ordered Mg0.2Zn0.8S [I-4, No. 82], temperature: 300
functional: Boltzmann equation in PET-MAD, on a structure that the potential relaxed and DFT didn't
share of the lattice thermal conductivity that is tunnelling between modes at 300 K by the Boltzmann equation in a learned potential: 0.72 %
share of the heat-carrying phonons' scattering that is by four-phonon collisions at 300 K by the Boltzmann equation in a learned potential: 12.1 %
free path beyond which half of the heat is carried at 300 K by the Boltzmann equation in a learned potential: 361.3 nm
lattice thermal conductivity along a at 300 K by the Boltzmann equation in a learned potential: 23.09 W/(m K)
lattice thermal conductivity along b at 300 K by the Boltzmann equation in a learned potential: 23.09 W/(m K)
lattice thermal conductivity along c at 300 K by the Boltzmann equation in a learned potential: 21.02 W/(m K)

Ga4Ti4Ta3NbO24 [Pm]
functional: r2SCAN+rVV10
magnetic moment: 0.0 μB per atom

CsSnSb [Pnma, No. 62]
functional: hybrid DFT (HSE06)
calculated band gap: 1.9 eV

Ta4Co25 [I-43m, No. 217]
functional: DFT (r2SCAN)
formation energy: 0.0 eV per atom

SrPbSe2 [R-3m, No. 166]
functional: r2SCAN+rVV10
volume: 30 Å³ per atom

argutite (GeO2)
functional: hybrid DFT (HSE06)
calculated least direct gap: 3.82 eV
calculated band gap with spin-orbit coupling: 3.82 eV
density: 6.25 g/cm³
energy above competing phases: -457 meV/atom
measured: band gap 4.68 eV (rutile, 10 K, optical absorption), band gap 4.68 eV (rutile), density 6.239 g/cm³ (α, tetragonal, 293 K)

Pb2Lu2O5 [P-4m2, No. 115]
functional: DFT (r2SCAN)
formation energy: -2.5 eV per atom

ZrTeS [C2/m, No. 12], temperature: 600, bands: hse06, doping: 20
functional: Boltzmann transport in two models of scattering (r2SCAN's bands fitted to HSE06's, with spin-orbit coupling)
two-signed Seebeck coefficient at 600 K: 0.0 μV/K

Si13Se2 [P-4m2, No. 115]
functional: hybrid DFT (HSE06)
calculated band gap: 0.8 eV

HoTaC2 [R-3m, No. 166]
functional: DFT (r2SCAN)
product of λ and the phonons' mean square energy in r2SCAN: 547 meV²
logarithmic mean energy of the phonons that couple: 23.6 meV

KNa4Ca4V4O16F [I-4, No. 82]
functional: r2SCAN, at 300 K with vibrations
volume at 300 K with vibrations by r2SCAN: 13.80 Å³ per atom

CaCrP2O7 [P21/c, No. 14]
functional: r2SCAN+U
remark: the magnetic order is undecided
magnetic moment: 0.0 μB per atom

Pb3BiNiNb3O13 [P1, No. 1]
functional: DFT (r2SCAN)
formation energy: -2.1 eV per atom

LiZr4S7 [P-3m1, No. 164]
functional: r2SCAN+rVV10
volume: 20 Å³ per atom

Hg2WO4 [C2/c, No. 15]
functional: DFT (r2SCAN)
calculated Kane energy of the transition across the least direct gap: 0.40 eV

NaGa3SnP4 [P3m1, No. 156]
functional: r2SCAN+rVV10
calculated band gap: 1.0 eV

Ba2InO [Cmcm]
functional: r2SCAN+rVV10, for the best-conducting or the mean polarisation
remark: above a zero of ε1 at 2.85 eV that is too damped to count
energy of the lowest plasmon for the best-conducting or the mean polarisation: 9.00 eV

PtTl [P6/mmm, No. 191]
functional: DFT (r2SCAN)
shear modulus: 40 GPa
Young's modulus: 107 GPa

GaClF2 [Imma], no spin
functional: r2SCAN+rVV10
volume: 14 Å³ per atom

Li4MoO5 [P21/c, No. 14], temperature: 300
functional: Boltzmann equation in PET-MAD, on a structure that the potential relaxed and DFT didn't
mean lattice thermal conductivity at 300 K by the Boltzmann equation in a learned potential: 2.55 W/(m K)
lattice thermal conductivity in its best direction at 300 K by the Boltzmann equation in a learned potential: 3.01 W/(m K)
lattice thermal conductivity in its worst direction at 300 K by the Boltzmann equation in a learned potential: 2.02 W/(m K)
ratio of the best direction's lattice thermal conductivity to the worst's at 300 K by the Boltzmann equation in a learned potential: 1.49
mean lattice thermal conductivity with one isotope of each element at 300 K by the Boltzmann equation in a learned potential: 2.57 W/(m K)
mean width of the phonons, as a share of their frequency, at 300 K by the Boltzmann equation in a learned potential: 5.41 %

Mo2N [R-3m, No. 166]
functional: rev-vdW-DF2
magnetic moment: 0.0 μB per atom

Mo2AsTe4 [R-3m, No. 166], temperature: 300
functional: Boltzmann equation in r2SCAN+rVV10
mean lattice thermal conductivity in r2SCAN with dispersion forces at 300 K: 18.9 W/(m K)
mean width of the phonons, as a share of their frequency, at 300 K by the Boltzmann equation in r2SCAN: 0.40 %
share of the lattice thermal conductivity that is tunnelling between modes at 300 K by the Boltzmann equation in r2SCAN: 0.61 %

CaSc2BC3 [Cmcm, No. 63]
functional: DFT (r2SCAN)
formation energy: -0.3 eV per atom

Pb4Bi3Fe2Cr3O16 [Cm, No. 8]
functional: r2SCAN+U
largest atomic moment: 3.75 μB
magnetisation: 0.00 T
lead of parallel spins over the best other order: -40 meV per magnetic atom

Ni3Hf7S14 [P-3, No. 147], temperature: 300, bands: hse06, doping: 20
functional: Boltzmann transport with scattering in proportion to the density of states (r2SCAN's bands fitted to HSE06's, with spin-orbit coupling)
Seebeck coefficient with 10²⁰ electrons per cm³ at 300 K, with scattering in proportion to the density of states: -83 μV/K
Seebeck coefficient with 10²⁰ holes per cm³ at 300 K, with scattering in proportion to the density of states: 134 μV/K

Ac2PbSe [Cmcm, No. 63]
functional: isotropic Eliashberg theory in r2SCAN
superconducting temperature by isotropic Eliashberg theory in r2SCAN: 1.8 K

CeSn7O16 [Fmmm, No. 69], temperature: 300
functional: DFT (r2SCAN)
lattice thermal conductivity along c at 300 K by the Boltzmann equation in r2SCAN: 22.56 W/(m K)

In3S2 [C2/m, No. 12], temperature: 900, bands: hse06, carriers: holes, doping: 19
functional: AMSET without the carriers' screening of phonons (r2SCAN's bands fitted to HSE06's, with spin-orbit coupling)
Seebeck coefficient with 10¹⁹ holes per cm³ at 900 K by AMSET: 413 μV/K
peak power factor with holes at 900 K by AMSET: 3.5 μW/(cm K²)
peak power factor with holes at 900 K by AMSET along the best axis: 4.8 μW/(cm K²)
ratio of the best axis's peak power factor with holes at 900 K by AMSET to the worst axis's at that doping: 1.9
peak figure of merit with holes at 900 K for an assumed lattice: 0.27

ZrRuSe [F-43m]
functional: r2SCAN+rVV10
shear modulus: 56 GPa
Young's modulus: 150 GPa

LaGaN2 [P21/c, No. 14]
functional: DFT (r2SCAN)
density: 6.45 g/cm³
energy above competing phases: 67 meV/atom
cohesive energy: 5.13 eV/atom

CsW6Sb2O24(NO2) [R3, No. 146]
functional: r2SCAN+U
formation energy: -1.9 eV per atom

MgSi2As2Br2 [R-3m, No. 166]
functional: hybrid DFT (HSE06)
calculated band gap: 2.1 eV